DFT results

Within r2SCAN meta-GGA, SnCa5Br4 (I4/m) is found to have a net transport spin polarization along the majority-spin direction of 0.00 %, a smallest principal value of the plasma frequency tensor of 2.82 eV, a max. eigenvalue of the ω_p tensor of 3.36 eV, a resistivity–MFP product of 25.9 10⁻¹⁶ Ω m², a resistivity × electron MFP, best axis of 20.7 10⁻¹⁶ Ω m² and a highest ρλ among the transport axes of 29.6 10⁻¹⁶ Ω m².
Sn2Zn2SbAs3 (C2) was studied in r²SCAN+rVV10, where its net magnetic moment μ equals 0.00 μ_B/atom.
Within r2SCAN meta-GGA, Hf2GeN4 (Fd-3m) is found to have a net magnetic moment μ of 0.00 μ_B/atom.
Within Boltzmann equation in PET-MAD, on a structure that the potential relaxed and DFT didn't, Cs5SiBiAs2 (Pnma) (temperature: 300) is found to have a coherence (tunnelling) conductivity normalised to total κ_L at 300 K (BTE, MLIP force constants) of 38.82 %, a MLIP-BTE ratio of four-phonon to total scattering for heat-conducting modes at T = 300 K of 11.1 %, a phonon MFP at 50% of cumulative κ_L at 300 K from the Boltzmann transport equation with an MLIP of 9.0 nm, a phonon thermal conductivity along a at 300 K from the BTE with MLIP force constants of 0.25 W m-1 K-1, a lattice thermal conductivity along the b axis at 300 K from the Boltzmann transport equation with a machine-learning potential of 0.35 W m-1 K-1 and a c-axis κ_lat at 300 K from Boltzmann transport with a machine-learned force field of 0.24 W m-1 K-1.
Within r2SCAN meta-GGA, the (310) facet of PtCs8 (I4/m) is found to have a surface formation energy of 0.07 J/m^2.
Within r²SCAN+rVV10, Zn4Sb2Te3 (I41/amd) is found to have a net magnetic moment μ of 0.00 μ_B/atom.
Within a learned potential, at 300 K with vibrations, on a structure that the potential relaxed and DFT didn't, HfSi2 (P6222) is found to have a V(300 K) from an ML potential including phonons of 16.19 Å3/atom. When HfSi2 (Cmcm) is measured, the volume is 16.23 Å³/atom (diffraction).
Within r²SCAN+rVV10, YCa3Se3I (Pm-3m) is found to have a G of 35 GPa and a modulus of elasticity in tension of 88 GPa.
Within vdW-DF-cx, Y2GeTe7 (Cmm2) is found to have a net magnetic moment μ of 0.00 μ_B/atom.
GaBa2LiP2S (I-4m2) was studied in Meep, on r²SCAN with the gap of HSE06, where its polarization extinction ratio (PER) of the wire grid at 248 nm equals 46.8 dB and its transmission of the wire grid at 248 nm equals 39 %.
Within r2SCAN meta-GGA, NiLu2P2 (P63/mmc) is found to have an average volume per atom of 17.8 Å3/atom.
Within r2SCAN meta-GGA, the (331) surface of Fe3Pd (Fm-3m) is found to have a surface formation energy of 2.13 J/m^2.
Within HSE06 hybrid DFT, Pt2TiO6 (P-31m) (temperature: 300) is found to have a HSE06 lattice thermal conductivity κ_lat in the c direction at 300 K from the phonon Boltzmann equation of 17.50 W m-1 K-1.
Within r2SCAN meta-GGA, Nb2O5 (P21/c) is found to have a density of 5.06 g/cm³, a formation energy ΔE_cp relative to the most competing phases of 36 meV per atom and an atomization energy per atom of 6.70 eV/atom. Measurements on Nb2O5 (phase not stated) find a density of 4.55 g/cm³ and a cohesive energy of 6.79 eV per atom.
Within r²SCAN+rVV10, Ta3Hg2Se6 (R3m) is found to have a ΔE_f of -0.76 eV/atom.
Within r²SCAN+U, V3CrAl2O12 (C2/m) is found to have a lowest optical phonon frequency ω_opt(Γ) of 121 cm-1.
Within r2SCAN meta-GGA, MoLiCsO4 (F-43m) is found to have a G of 14 GPa and a modulus of elasticity in tension of 37 GPa.
CsTaI6 (C2/c) was studied in r²SCAN+rVV10, where its ΔE_f equals -0.88 eV/atom.
Pt2Zn2GeO8 (C2/m) was studied in r2SCAN meta-GGA, where its G equals 56 GPa and its modulus of elasticity in tension equals 149 GPa.
K2SeS4 (C2/c) was studied in r2SCAN meta-GGA, where its ΔE_f equals -0.69 eV/atom.
Within HSE06 hybrid DFT, V2ZrCrO6 (R3) is found to have a computed minimum direct band gap of 1.39 eV.
Ru2YHoB4 (Pmc21) was studied in isotropic Eliashberg theory in r²SCAN, where its T_c (iso. Eliashberg, r2SCAN) equals 21.1 K.
Within r2SCAN meta-GGA, Rb2Ba2SbP (P-6m2) is found to have a G of 15 GPa and a modulus of elasticity in tension of 38 GPa.
Sc3SiSe2 (Immm) (spin-orbit: if heavy) was studied in r2SCAN meta-GGA, where its minimum over directions of the phonon-limited resistivity ρ at 300 K (r2SCAN, with SOC correction if any) equals 16.69 μΩ·cm, its ρ_max/ρ_min over directions (r2SCAN, SOC-corrected where applicable) equals 1.28, its phonon-limited resistivity at 77 K from the Ziman formula (r2SCAN, including any spin-orbit correction) equals 2.17 μΩ·cm, its (1/ρ)(dρ/dT) of the phonon-limited resistivity at 300 K in r2SCAN with any SOC correction equals 0.385 % per K, its electron transport relaxation time τ_tr at 300 K (Drude model, r2SCAN, incl. any SOC correction) equals 16.5 fs and its Drude plasma frequency from r2SCAN, SOC-corrected where applicable equals 3.93 eV.